Computed values

| crystal | symmetry | method | mean atomic volume [Å^3/atom] | observed |
|---|---|---|---|---|
| orthorhombic MgLiGe | Pmmn | PBEsol | 17.2 | - |
| monoclinic NbTiLaO$_6$ | Cm | r2SCAN | 13.9 | - |
| orthorhombic AuBiO$_3$ | Pnma | r2SCAN | 16.3 | - |
| tetragonal IrBaSb | I4$_1$md | r2SCAN | 28.6 | - |
| monoclinic Ni$_4$CuO$_5$ | C2/m | r2SCAN | 9.1 | - |
| tetragonal PbTl$_2$F$_4$ | I4/mmm | r²SCAN+rVV10 | 19.7 | - |
| tetragonal ordered Sr$_{0.5}$Ca$_{0.5}$PbS$_2$ | P4/nmm | r2SCAN | 26.1 | - |
| trigonal GaSrGeH | P3m1 | HSE06 | 19.2 | - |
| rhombohedral ScZn$_2$NaO$_4$ | R$\bar{3}$m | HSE06 | 11.8 | - |
| monoclinic AgS$_2$ | Cc | r2SCAN | 21.7 | - |
| tetragonal CuZr$_2$H | I$\bar{4}$m2 | r2SCAN | 15.2 | - |
| hexagonal Ag$_3$Pt$_2$ | P6$_3$/mmc | r²SCAN+rVV10 | 16.0 | - |
| monoclinic AlGaO$_3$ | C2/m | HSE06 | 9.8 | - |
| orthorhombic RhCa$_2$H$_7$ | Imm2 | r2SCAN | 12.3 | - |
| rhombohedral CaLi$_2$Ge$_2$ | R$\bar{3}$m | r²SCAN+rVV10 | 19.9 | - |
| 4Hb-TaSe2 | P63/mmc | r2SCAN | 23.1 | volume 21.75 Å³/atom (diffraction) |
| orthorhombic NiBaLiGe | Cmcm | r2SCAN | 28.0 | - |
| cubic Ru$_3$LuH$_8$ | Pm$\bar{3}$m | r2SCAN | 7.3 | - |
| LuPt2Te6 | P-3m1 | rev-vdW-DF2 | 27.1 | - |
| BaMg2Pb2 | P4/nmm | r2SCAN | 30.6 | volume 30.27 Å³/atom (diffraction) |
| Cs2TlYCl6 | Fm-3m | r²SCAN+rVV10 | 35.5 | - |
| α-YSF | - | r²SCAN+rVV10 | 16.1 | YSF (P63/mmc): volume 19.75 Å³/atom (diffraction) |
| orthorhombic CoO$_2$H | Pnnm | r²SCAN+U | 6.8 | CoO2H (P63/mmc): volume 7.77 Å³/atom (diffraction) |
| orthorhombic CeP$_2$O$_7$ | Pca2$_1$ | r2SCAN | 16.6 | - |
| tetragonal BaNaRbH$_4$ | I4mm | r2SCAN | 18.9 | - |
| tetragonal Rh$_4$YSi$_2$ | P4$_2$/mnm | r²SCAN+rVV10 | 15.2 | - |
| tetragonal AuPdLi$_2$ | P4/mmm | r2SCAN | 14.1 | - |
| tetragonal Al$_2$OsW$_3$Si$_6$ | P4/mmm | r2SCAN | 13.5 | - |
| LiGaAs2O7 | C2 | HSE06 | 11.3 | - |
| Na4Al3Ge3O12Cl | P-43n | r2SCAN | 16.0 | volume 16.08 Å³/atom (diffraction) |
| rhombohedral TaYC$_2$ | R$\bar{3}$m | PBEsol | 12.8 | - |
| cubic In$_2$MgCa | Fm$\bar{3}$m | HSE06 | 25.6 | - |